Simulation summary

Ba2YTaO6 [I4/m] | r²SCAN | calculated band gap Eg: 4.07 eV [experiment: Ba2YTaO6 (Fm-3m): band gap = 4.6 eV (powder, diffuse reflectance)]
RbHS [P21/m], (010) surface, 5.0 Å film | HSE06 | calculated band gap Eg: 3.99 eV
NiPS [P21/c], (100) face, film 11.0 angstroms in thickness | HSE06 | calculated band gap Eg: 0.00 eV
MgPb3S4 [R-3m] | r2SCAN+rVV10+SOC | calculated band gap Eg: 0.26 eV
Ag2CuAl2 [Imm2], (010) face, film 5.6 angstroms in thickness | r2SCAN+SOC | calculated band gap Eg: 0.00 eV
Sc4Ru3Co [I4/mmm], (100) face, film 4.4 angstroms in thickness | HSE03 | calculated band gap Eg: 0.00 eV
Mn3Rh, (111)-oriented film, ca. 8 Å thick, outermost manganese exchanged for iridium | r²SCAN | calculated band gap Eg: 0.00 eV
InSb3S6 [P21/m], two-dimensional structure, 2-layer slab | HSE06+D3(BJ) (remark: doubtful: the cells may differ in a second way, such as a distortion that only some of them made, so their differences needn't come from the stated change) | calculated band gap Eg: 1.35 eV
Au8Sn [I4/mmm], (001) face, film 6.1 angstroms in thickness | HSE06 | calculated band gap Eg: 0.00 eV
ceria (CeO2) [Fm-3m], (111) face, film 6.2 angstroms in thickness | HSEsol | calculated band gap Eg: 3.53 eV [experiment: bulk CeO2 (Fm-3m): band gap = 3.2 eV (bulk)]
YHOS [P21/m], (010) face, film 7.7 angstroms in thickness | r²SCAN | calculated band gap Eg: 3.24 eV
ordered ReS0.5Te1.5 [P-1], two-dimensional structure, 2-layer slab | HSE06+D3 | calculated band gap Eg: 1.29 eV
Ca2H3Br [P-3m1] | HSE06 | calculated band gap Eg: 2.55 eV
CaIrInGa2Al [Pmma], (001) face, film 21.3 angstroms in thickness | PBEsol | calculated band gap Eg: 0.00 eV
YScCSe [R3m], (11-20) surface, 5.4 Å film | HSE06 | calculated band gap Eg: 1.25 eV
VRu3Ge2 [P4/mmm] | HSE06 | calculated band gap Eg: 0.00 eV
ScNb2Si2 [P4/mbm], (100) face, film 6.9 angstroms in thickness | HSE06 | calculated band gap Eg: 0.00 eV
CaIrSn3 [I4mm], (100) face, film 7.1 angstroms in thickness | LDA | calculated band gap Eg: 0.00 eV
V8Mo3 [C2/m], (100) face, film 10.7 angstroms in thickness | HSE06 | calculated band gap Eg: 0.00 eV
Co8Al [I4/mmm], (100) face, film 11.1 angstroms in thickness | r²SCAN | calculated band gap Eg: 0.00 eV
ordered Mg0.25Hg0.75Se0.25Te0.75 [Cm] | HSEsol | calculated band gap Eg: 0.30 eV
Cs2PtIClBr2 [Pm] | HSE06 | calculated band gap Eg: 2.92 eV
K2PbW2O8 [R-3m] | GW (G0W0 from r2SCAN) | calculated band gap Eg: 5.58 eV
FeAsTe [P21/c], (100) face, film 11.2 angstroms in thickness | N12-SX | calculated band gap Eg: 1.42 eV
NaAlSe2 [I4/mcm], (100) face, film 3.8 angstroms in thickness | GW (G0W0 from r2SCAN) | calculated band gap Eg: 5.44 eV
NbNiAs [Pnma], (001) face, film 3.6 angstroms in thickness | HSE06 | calculated band gap Eg: 0.00 eV
CaPtAl4 [Cmcm], (110) face, film 8.1 angstroms in thickness | HISS | calculated band gap Eg: 0.00 eV
Ti2CoZn [P4/mmm] | HSE06 | calculated band gap Eg: 0.00 eV
Mg3BN3 [P63/m] | HSE06 | calculated band gap Eg: 3.24 eV
ordered In0.25Al0.75P0.25As0.75 [R3m], (11-20) face, film 4.1 angstroms in thickness | HISS | calculated band gap Eg: 2.89 eV
AgAl [P63/m], (0001) face, film 9.4 angstroms in thickness | LDA | calculated band gap Eg: 0.00 eV
Zr2V3Ir [P63/mmc], (10-10) surface, 13.3 Å film | HSE12s | calculated band gap Eg: 0.00 eV